Simulation summary

crystal	space group	system	method	remark	heat of formation [eV/atom]	expt.
SrAl₂ZrO₆	R32	-	SevenNet-0+D3(BJ) (machine-learned potential)	-	-3.13	-
α-quartz SiO2	P3221	-	PBEsol	doubtful: it includes the strain energy of another functional's geometry	-2.86	formation enthalpy = -910.9 kJ/mol (298 K, Kubaschewski thermochemical tables)
NiAgSn₈	C222	-	RPBE	doubtful: it includes the strain energy of another functional's geometry	0.04	-
Lu2PN	P4/mmm	-	PBE	-	-1.38	-
Y4PO4Cl	C2/m	-	RPBE	doubtful: it includes the strain energy of another functional's geometry	-2.90	-
TiLuSc2O6	R32	-	MACE-MPA-0 (machine-learned potential)	-	-3.34	-
Au2S3	Fdd2	-	RPBE	-	0.21	-
Nb₃WO₈	C2/m	-	PBE	doubtful: it includes the strain energy of another functional's geometry	-2.36	-
GeS	F-43m	-	PBE	doubtful: it includes the strain energy of another functional's geometry	0.03	GeS (Pnma): formation enthalpy = -69 kJ/mol (298 K)
CaSi2	Fm-3m	-	PBEsol	-	0.44	CaSi2 (R-3m): formation enthalpy = -113 kJ/mol (give or take 0.017, at 298 K, from vapour pressures by Knudsen effusion)
WNi₂Al	Fm-3m	-	PW91	-	-0.16	-
SnGe₂Si₃N₈	Pm	-	SevenNet-0 (machine-learned potential)	-	-0.52	-
HfZr₃S₈	R-3m	-	PBE	-	-1.35	-
CsCl-type MgTl	-	-	PBE	-	-0.04	formation enthalpy = -12 kcal/mol, or -0.26 eV/atom (298 K)
BiSbSeTe₂	-	sheet	PBE	-	-0.22	-
GaAlAs₂	P3m1	-	PBEsol+D3(BJ)	-	-0.30	-
GaAlAsSb	R3m	-	PBEsol	-	-0.23	-
Ba₂CeWS₆	P4/mmm	-	PBEsol	-	-1.39	-
MgAg6Zn	P4/mmm	-	LAK	doubtful: it includes the strain energy of another functional's geometry	0.04	-
Al₂B₄N₅P	P3m1	-	LDA	doubtful: it includes the strain energy of another functional's geometry	-0.62	-
InGa₃Al₂Sb₆	Cm	-	PET-MAD-S 1.6 (machine-learned potential)	-	-0.23	-
mackinawite (FeS)	P4/nmm	-	PET-OMat-S (machine-learned potential)	doubtful: it includes the strain energy of another functional's geometry	-0.52	FeS (phase not stated): formation enthalpy = -95.06 kJ/mol (298 K)
HgSn2ZnO4	P4mm	-	rev-vdW-DF2	-	-1.00	-
Cs2ClBr	P4mm	-	PET-MAD-S 1.6 (machine-learned potential)	-	-2.20	-
WMo₂VS₈	Imm2	-	PBE+D3(BJ)	-	-1.00	-
In₂GaSb₃	Imm2	-	r2SCAN	doubtful: it includes the strain energy of another functional's geometry	-0.23	-
BaMg2Bi2	P-3m1	-	LDA	-	-0.70	-
Ge2SSe	C2/m	-	PBEsol	-	-0.27	-
Ag₂YInS₄	I-4	-	LDA	-	-0.85	-
BiSbSe3	C2	-	PBE	-	-0.24	-
GeTe	F-43m	-	PET-OMat-S (machine-learned potential)	-	0.16	GeTe (R3m): formation enthalpy = -33.4 kJ/mol (298 K)
Ba2PbWO6	I4/m	-	r2SCAN	-	-2.58	-